Simulation summary

| Compound | Space group | Case | Method | Remark | Average volume per atom [A^3/atom] | lab value |
|---|---|---|---|---|---|---|
| InGaO3 | I4/mcm | at 6 GPa | PBE | - | 11 | InGaO3 (P63/mmc) at ambient pressure: volume = 11.42 Å³/atom (diffraction) |
| La4O4SSe | P2/m | +1.2% biaxial strain in the (001) plane | PBEsol | - | 20 | - |
| ThRh2 | P63/mmc | at 1.5 GPa | PET-OMat-S (machine-learned potential) | - | 19 | ThRh2 (P63/mmc) at ambient pressure: volume = 18.09 Å³/atom (diffraction) |
| rock-salt TaC | - | -1.5% uniaxial strain along [111] | PBEsol | - | 11 | unstrained TaC (Fm-3m): volume = 11.04 Å³/atom (diffraction) |
| Zr2N2S | P63/mmc | - | PBEsol | - | 14 | volume = 14.47 Å³/atom (diffraction) |
| InGaSTe | Pmn21 | +1.5% uniaxial strain along [100] | PET-OMAD-S (machine-learned potential) | - | 25 | - |
| cubic Ag3PO4 | - | - | MACE-MPA-0 (machine-learned potential) | - | 14 | volume = 13.68 Å³/atom (diffraction) |
| brannerite-type ZnV2O6 | C2/m | -2.4% uniaxial strain along [010] | PET-OMAD-S (machine-learned potential) | - | 11 | unstrained ZnV2O6 (C2): volume = 11.07 Å³/atom (diffraction) |
| CrTaO4 | I41md | +1.6% biaxial strain in the (110) plane | PBEsol | - | 11 | - |
| rhombohedral BaTiO3 | R3m | - | PBEsol | - | 13 | volume = 12.84 Å³/atom (diffraction) |
| ZrVTa2Ti2C6 | P3m1 | - | PET-OMAD-S (machine-learned potential) | - | 10 | - |
| GaP | - | - | PBEsol | - | 20 | volume = 20.24 Å³/atom (diffraction) |
| Al2B2N3Sb | Amm2 | - | PBE | - | 15 | - |
| Pt3NiGe2Si2 | Pm | -3% biaxial strain in the (001) plane | PBE | - | 15 | - |
| D019 Ti3Ga | - | - | AM05 | - | 16 | volume = 16.54 Å³/atom (diffraction) |
| alpha-Ga | - | +0.5% biaxial strain in the (100) plane | SevenNet-0 (machine-learned potential) | doubtful: it relaxed to a cell whose proportions differ from the given one's by over 8% | 20 | unstrained Ga (Cmce): volume = 19.59 Å³/atom (diffraction) |
| HgZnSSe | P3m1 | -3.6% biaxial strain in the (10-10) plane | MACE-MPA-0 (machine-learned potential) | - | 24 | - |
| CuBiNCl | R3m | - | rev-vdW-DF2 | - | 18 | - |
| 2H-CuInO2 | P63/mmc | - | PW91 | - | 14 | CuInO2 (R-3m): volume = 13.60 Å³/atom (diffraction) |
| CsLiCoF4 | P4/mmm | at 1.5 GPa | r2SCAN | - | 15 | - |
| Sr2ZrPbO6 | P4/mmm | - | PBE | - | 15 | - |
| Pb3C2Ge | I-4m2 | - | PET-OMAD-S (machine-learned potential) | - | 22 | - |
| In4AlP2As3 | I-4m2 | - | PBEsol | - | 26 | - |
| GaAlNP | P3m1 | - | PBE | - | 16 | - |